DFT results

DFT (PBEsol) predicts that zinc-blende GaAs [F-43m] (+3% uniaxial strain along [001]) has an energy relative to the unstrained cell of 5.097 meV/atom and a uniaxial stress, positive in tension of 2.475 GPa.
DFT (r2SCAN) predicts that ScZrCoZn [P4mm] (remark: doubtful: two programs disagree under PBEsol) has a largest spin moment on one atom of 1.481 μB.
DFT (r2SCAN) gives HfNb2C2 [R-3m] an energy of formation of -0.8 eV per atom.
DFT (PBEsol) predicts that full-Heusler TiCo2Si (remark: without LO-TO splitting) has a top optical phonon of 327 cm⁻¹.
PBEsol on HSE06 bands + spin-orbit coupling predicts that orthorhombic MgGa2SiN4 [Pmm2] has an electron mobility at 300 K (mean over directions) of 566.3 cm²/(V s) and a hole mobility at 300 K (mean over directions) of 19.45 cm²/(V s).
r2SCAN+SOC predicts that orthorhombic TiTaSi4 [F222] has a volume of 14 Å³ per atom.
In experiments on Cd2ZnSe3 (alloy, P63mc), the band gap is 1.99 eV (295 K, photoluminescence). WC gives Cd2ZnSe3 [P3m1] a calculated smallest direct gap of 0.502 eV.
DFT (r2SCAN) gives hexagonal Nb4WCN4 [P-6m2] a density of states within about 0.2 eV of the Fermi level of 0.240 states/eV per atom.
hybrid DFT (HSE06) predicts that CrB-type ScSi has a volume of 18 Å³ per atom.
DFT (r2SCAN) gives cubic Hf3VN [Pm-3m] (cell parameters taken from Hf3TiN) (remark: doubtful) a density of states within about 0.2 eV of the Fermi level of 0.799 states/eV per atom and a largest spin moment on one atom of 1.893 μB.
hybrid DFT (HSE06) predicts that Sr2AuAs [R-3m] has a calculated band gap of 0.6 eV.
DFT (r2SCAN) predicts that rhombohedral Sb3GaS3Se3 [R3] (cell parameters taken from In3GaS3Se3) (remark: without LO-TO splitting) has a top optical phonon of 309 cm⁻¹.